Computed values

Task: estimate the GW (G0W0 from r²SCAN) result for orthorhombic Bi2O6Se (space group Ccce, orthorhombic).
Answer: computed minimum direct band gap 4.03 eV, QP weight at the VBM 0.77, QP weight at the CBM 0.83, computed SOC-corrected band gap 3.46 eV and computed minimum vertical band gap in the presence of SOC 3.54 eV

Q: What does HSE06 give for monoclinic C4I2O4Ru (space group C2/c, monoclinic)?
A: The computed minimum direct band gap is 3.38 eV, the computed SOC-corrected band gap is 3.17 eV and the computed minimum vertical band gap in the presence of SOC is 3.19 eV.

Task: estimate the HSE06 result for monoclinic Rb2DyYS4 (rubidium dysprosium yttrium sulfide) (space group P2/m, monoclinic) (remark: 4f levels left out).
Answer: computed minimum direct band gap 3.22 eV

Q: What does HSE06 give for monoclinic CsLuP2Se7 (space group C2, monoclinic)?
A: The computed minimum direct band gap is 2.20 eV and the computed SOC-corrected band gap is 2.19 eV.

Task: estimate the HSE06 result for BaCa2MoN4 (space group Pbca).
Answer: computed minimum direct band gap 3.41 eV and computed SOC-corrected band gap 3.41 eV

In the lab, FeSbTa (F-43m) shows a band gap of 0.53 eV (room-temperature FTIR reflectance).
Q: What does r2SCAN give for half-Heusler FeSbTa (space group F-43m, cubic)?
A: The computed minimum direct band gap is 1.71 eV and the computed SOC-corrected band gap is 1.04 eV.

Q: What does HSE06 give for monoclinic Sr7W4O19 (strontium tungsten oxide) (space group C2/m, monoclinic)?
A: The computed minimum direct band gap is 4.24 eV, the computed SOC-corrected band gap is 4.19 eV and the computed minimum vertical band gap in the presence of SOC is 4.20 eV.

Q: What does HSE06 give for trigonal AgMgAlCl6 (silver magnesium aluminum chloride) (space group P-31c, trigonal)?
A: The computed minimum direct band gap is 4.68 eV and the computed SOC-corrected band gap is 4.64 eV.